Simulation summary

wurtzite AlSb
functional: GGA-PBE
remark: without LO-TO splitting
highest Γ-point phonon frequency: 311 cm-1
experimental value: AlSb (F-43m): highest zone-centre phonon 319 cm⁻¹ (infrared reststrahlen reflectivity)

rock-salt CdTe (Fm-3m)
functional: GGA-PBEsol
remark: without LO-TO splitting
highest Γ-point phonon frequency: 85 cm-1
experimental value: CdTe (F-43m): highest zone-centre phonon 141 cm⁻¹ (Raman scattering)

CrLiAsCl (P3m1)
functional: PBEsol+U
remark: without LO-TO splitting
highest Γ-point phonon frequency: 326 cm-1

ZrP (Fm-3m), at 2.5 GPa
functional: optB88-vdW
remark: without LO-TO splitting
highest Γ-point phonon frequency: 322 cm-1

MoWSe₃Te (P3m1), +1.6% (0001) biaxial strain, out-of-plane dimension fixed
functional: rev-vdW-DF2
remark: without LO-TO splitting
highest Γ-point phonon frequency: 331 cm-1

SnSiO₄ (I4̄m2)
functional: SevenNet-0 (machine-learned potential)
remark: without LO-TO splitting
highest Γ-point phonon frequency: 825 cm-1

rhombohedral double perovskite BiBa₂SbO₆, +0.8% equibiaxial strain in (101̄0)
functional: MACE-MPA-0 (machine-learned potential)
remark: without LO-TO splitting
highest Γ-point phonon frequency: 660 cm-1

PbMgZnN2 (P2/c)
functional: GGA-PBE
remark: without LO-TO splitting
highest Γ-point phonon frequency: 498 cm-1

Hf4GaAlC2 (P-6m2)
functional: SevenNet-0 (machine-learned potential)
remark: without LO-TO splitting
highest Γ-point phonon frequency: 533 cm-1

ScTaO4 (P-4m2)
functional: SevenNet-l3i5 (machine-learned potential)
remark: without LO-TO splitting
highest Γ-point phonon frequency: 671 cm-1

rock-salt GeC, +3% (001) biaxial strain, out-of-plane dimension fixed
functional: GGA-PBEsol
remark: without LO-TO splitting
highest Γ-point phonon frequency: 261 cm-1

trigonal Se, strained +6.75% in shear between [11̄00] and [0001]
functional: LDA
remark: without LO-TO splitting
highest Γ-point phonon frequency: 205 cm-1
experimental value: unstrained Se (P3221): highest zone-centre phonon 237 cm⁻¹ (Raman-active A1 mode)

ZnS (F4̄3m), at the lattice parameters of ZnSe
functional: PBEsol+D3
remark: without LO-TO splitting
highest Γ-point phonon frequency: 224 cm-1
experimental value: unstrained ZnS (F-43m): highest zone-centre phonon 277.5 cm⁻¹ (16 K, Raman scattering)

SnHf₂SiO₈ (Imm2)
functional: MACE-MPA-0 (machine-learned potential)
remark: without LO-TO splitting
highest Γ-point phonon frequency: 813 cm-1

RbMg4LaAs4 (P2/m)
functional: MACE-MPA-0 (machine-learned potential)
remark: without LO-TO splitting
highest Γ-point phonon frequency: 261 cm-1

B1 ZrN
functional: GGA-PBE
remark: without LO-TO splitting
highest Γ-point phonon frequency: 478 cm-1

Cd₆S₅Se (P3m1)
functional: GGA-PBEsol
remark: without LO-TO splitting
highest Γ-point phonon frequency: 294 cm-1

RuTiO₃ (R3c)
functional: MACE-MPA-0 (machine-learned potential)
remark: without LO-TO splitting
highest Γ-point phonon frequency: 537 cm-1

Al₄PAs₂Sb (Cm), at the lattice parameters of Ga₄PAs₂Sb
functional: PET-MAD-S 1.6+D3(BJ) (machine-learned potential)
remark: without LO-TO splitting
highest Γ-point phonon frequency: 421 cm-1

HgPbS₂ (P4̄m2)
functional: GGA-PBEsol
remark: without LO-TO splitting
highest Γ-point phonon frequency: 252 cm-1

MoN (P63mc), at 8 GPa
functional: GGA-PBE
remark: without LO-TO splitting
highest Γ-point phonon frequency: 725 cm-1

zinc-blende BP (F-43m), -1% uniaxial strain along [111]
functional: PBE+D3(BJ)
remark: without LO-TO splitting
highest Γ-point phonon frequency: 836 cm-1
experimental value: unstrained BP (zinc blende, F-43m): highest zone-centre phonon 794 cm⁻¹ (300 K, Raman scattering)

VNb₃O₈ (Cmmm)
functional: PET-OMat-S (machine-learned potential)
remark: without LO-TO splitting
highest Γ-point phonon frequency: 703 cm-1

MoSeTe (P63mc)
functional: rev-vdW-DF2
remark: without LO-TO splitting
highest Γ-point phonon frequency: 315 cm-1